DFT results

formula, space group, theory, result, observed
alpha-lanthanum sulfide, -, PBE, lattice constant a 7.624 Å; lattice constant b 4.163 Å; lattice constant c 15.892 Å, "a = 7.66, b = 4.22, c = 15.95 Å (diffraction, on the paper's own axes)"
KH, Fm-3m, BLYP, lattice constant a 5.749 Å, a = 5.7 Å (B1)
olivine lithium iron phosphate, -, vdW-DF2, energy of formation -2.13 eV/atom, formation enthalpy = -1616 kJ/mol (high-temperature drop calorimetry)
D023 zirconium trialuminide, I4/mmm, PBEsol, energy of formation -0.50 eV/atom, "formation enthalpy = -206 kJ/mol (at 298 K, by solution calorimetry)"